Calculated properties

When LaFeAl2O6 (I-42m, No. 121) is calculated with DFT-LDA (remark: not the ground state), the largest local magnetic moment (spin contribution) is 3.804 μB.

We ran GGA-PBE on YFe6GaGe5 (P6mm, No. 183) and found that its largest local magnetic moment (spin contribution) is 1.820 μB.

When SrCr2O5 (C2/m, No. 12) is calculated with PBE+U, the largest local magnetic moment (spin contribution) is 2.910 μB.

When PbV2F8 (I4/mmm) is calculated with PBE+U, the largest local magnetic moment (spin contribution) is 1.930 μB.

When Ca2CoV2O8 (Cmce, No. 64) is calculated with PBE+U, the largest local magnetic moment (spin contribution) is 2.710 μB.

We ran LAK on CrNiAs (P-62m, No. 189) and found that its largest local magnetic moment (spin contribution) is 3.394 μB. Experiment gives it an ordered moment of 1.25 μB (powder, for Cr, neutron diffraction).

We ran GGA-PBEsol on KRbMn2F6 (Fm-3m) (+2.25% biaxial strain in the (001) plane, other dimensions held) and found that its largest local magnetic moment (spin contribution) is 4.865 μB.

We ran rSCAN on a sheet of NiSnO2Cl2 (+0.75% uniaxial strain along a shortest lattice vector) and found that its largest local magnetic moment (spin contribution) is 1.608 μB.

When BiFeO3 (P4mm) (at 1 GPa) is calculated with r²SCAN, the largest local magnetic moment (spin contribution) is 3.931 μB. When BiFeO3 (rhombohedrally distorted perovskite, R3c) at ambient pressure is measured, the ordered moment is 4.11 μB (single crystal, for Fe).

When CsMnTlO3 (Cmcm, No. 63) is calculated with r²SCAN, the largest local magnetic moment (spin contribution) is 2.710 μB.

We ran GGA-PBE on TlCrS2 (R-3m, No. 166) (remark: not the ground state) and found that its largest local magnetic moment (spin contribution) is 2.549 μB.

When LiCrSi2O6 (C2/c) is calculated with r²SCAN, the largest local magnetic moment (spin contribution) is 2.880 μB. As measured, LiCrSi2O6 (monoclinic pyroxene, low-temperature, P21/c) has an ordered moment of 2.06 μB (powder, for Cr, neutron diffraction).

When MnAlF5 (Cmcm, No. 63) (spins antiparallel between neighbouring (001) planes) is calculated with mBJ, the largest local magnetic moment (spin contribution) is 4.697 μB. As measured, MnAlF5 (phase not stated) has an ordered moment of 4.05 μB (for Mn, 1.2 K).

When NbMn6O12 (R-3, No. 148) is calculated with r²SCAN, the largest local magnetic moment (spin contribution) is 3.770 μB.

When VSeO4 (P21/c, No. 14) (spins antiparallel between neighbouring (010) planes) is calculated with AM05+U, the largest local magnetic moment (spin contribution) is 1.051 μB.

We ran r²SCAN on HfZr2MoO8 (P-4m2) and found that its largest local magnetic moment (spin contribution) is 1.750 μB.